Compound  Space group  System  observed  Theory  Remark  Result
GaAl2N3  Cmc21  -0.8% biaxial strain in the (001) plane  GaAl2N3 (alloy, P63mc): band gap 4.87 eV (film, optical transmittance and reflectance)  HSE06@PBE  -  theoretical VBM–CBM gap 4.78 eV
BiSb₅Se₃Te₆  -  free-standing 2D crystal, uniaxially strained by -0.75% along a shortest lattice vector  -  revPBE+D3(BJ)  doubtful: the k-points may have missed a band edge, or a crossing of bands  theoretical VBM–CBM gap 0.76 eV
cubic Cd₄S₃Se  P4̄3m  -  -  HSEsol  -  theoretical smallest valence-to-conduction band gap at the same k-point 1.839 eV
WCrO6  P4/mmm  -  -  PET-OMat-S (machine-learned potential)  -  K_0 141 GPa